We ran DFT-PBEsol on Ir2Si [Fm-3m] and found that its phonon-limited resistivity at 300 K is 7.3 μΩ cm. When LaY2NO2 [P-3m1] (on the lattice of LaSc2NO2) is calculated with DFT-r2SCAN, the phonon-limited resistivity at 300 K is 12.1 μΩ cm. When Mo3Ta5 [Pmm2, No. 25] is calculated with DFT-PBEsol, the phonon-limited resistivity at 300 K is 8.1 μΩ cm. We ran DFT-PBEsol on GaZnNiRu [F-43m, No. 216] and found that its phonon-limited resistivity at 300 K is 5.3 μΩ cm. We ran DFT-r2SCAN on RuVNbC [P-3m1, No. 164] and found that its phonon-limited resistivity at 300 K is 59.6 μΩ cm. When SrCaPt2Ga4 [Amm2] is calculated with DFT-r2SCAN, the phonon-limited resistivity at 300 K is 27.4 μΩ cm. We ran DFT-r2SCAN on B2 RuAl [Pm-3m] and found that its phonon-limited resistivity at 300 K is 6.8 μΩ cm. When it is measured, the resistivity is 14.3 μΩ cm (polycrystal, 300 K, van der Pauw). When LaCuAgGe2 [I-4m2] is calculated with DFT-r2SCAN, the phonon-limited resistivity at 300 K is 18.0 μΩ cm. We ran DFT-r2SCAN on ReGe [P213] and found that its phonon-limited resistivity at 300 K is 96.4 μΩ cm. When Ti2W [P-3m1] is calculated with DFT-PBEsol, the phonon-limited resistivity at 300 K is 39.7 μΩ cm. We ran DFT-PBEsol on Al2Mg6Sr [P4/mmm, No. 123] and found that its phonon-limited resistivity at 300 K is 10.6 μΩ cm. We ran DFT-PBEsol on Ga2Pd2MgCa [P-3m1, No. 164] and found that its phonon-limited resistivity at 300 K is 15.8 μΩ cm. We ran DFT-PBEsol on dititanium oxide [Pnnm, No. 58] and found that its phonon-limited resistivity at 300 K is 28.5 μΩ cm. When AgScY2 [P4mm, No. 99] (on the lattice of Y2ScZn) is calculated with DFT-r2SCAN, the phonon-limited resistivity at 300 K is 91.0 μΩ cm. When Al2CuNi [R3m, No. 160] is calculated with DFT-PBEsol, the phonon-limited resistivity at 300 K is 8.7 μΩ cm. We ran DFT-PBEsol on VTi2C3 [P4/mmm, No. 123] and found that its phonon-limited resistivity at 300 K is 46.9 μΩ cm. When Ir3Ru [I4/mmm, No. 139] is calculated with DFT-r2SCAN, the phonon-limited resistivity at 300 K is 5.9 μΩ cm. When W3Ta2Zr [P2/m, No. 10] (on the lattice of TiTa2W3) is calculated with DFT-r2SCAN, the phonon-limited resistivity at 300 K is 16.3 μΩ cm. We ran DFT-PBEsol on InZnZr2 [I4/mmm, No. 139] and found that its phonon-limited resistivity at 300 K is 22.4 μΩ cm. We ran DFT-r2SCAN on AlRh3 [P4/mbm, No. 127] and found that its phonon-limited resistivity at 300 K is 17.6 μΩ cm. When V6AlZn [Amm2] is calculated with DFT-PBEsol, the phonon-limited resistivity at 300 K is 84.4 μΩ cm. When GaZr2Sb3 [P-4m2, No. 115] is calculated with DFT-PBEsol, the phonon-limited resistivity at 300 K is 27.5 μΩ cm. We ran DFT-PBEsol on AlNi2Zr [P6_3/mmc, No. 194] and found that its phonon-limited resistivity at 300 K is 21.9 μΩ cm. We ran DFT-r2SCAN on Ca2AuAl7 [P4mm] and found that its phonon-limited resistivity at 300 K is 15.0 μΩ cm. We ran DFT-PBEsol on IrSc2 [I4/mmm, No. 139] and found that its phonon-limited resistivity at 300 K is 36.4 μΩ cm. We ran DFT-PBEsol on TiNb2CN2 [P-3m1] and found that its phonon-limited resistivity at 300 K is 27.4 μΩ cm. When In2ZnLaMg [I-4m2, No. 119] is calculated with DFT-PBEsol, the phonon-limited resistivity at 300 K is 25.4 μΩ cm. We ran DFT-PBEsol on fcc platinum and found that its phonon-limited resistivity at 300 K is 7.7 μΩ cm. Experiment gives Pt (Fm-3m) a resistivity of 11 μΩ cm (fcc, 293 K). When V3CN2 [Ima2] is calculated with DFT-r2SCAN, the phonon-limited resistivity at 300 K is 29.4 μΩ cm. We ran DFT-r2SCAN on Al2MgSrGe2 [P-3m1, No. 164] and found that its phonon-limited resistivity at 300 K is 19.8 μΩ cm. We ran DFT-PBEsol on IrPd3In4 [P4/mmm] and found that its phonon-limited resistivity at 300 K is 13.2 μΩ cm. When TiTa2N3 [P-62c, No. 190] is calculated with DFT-r2SCAN, the phonon-limited resistivity at 300 K is 26.3 μΩ cm.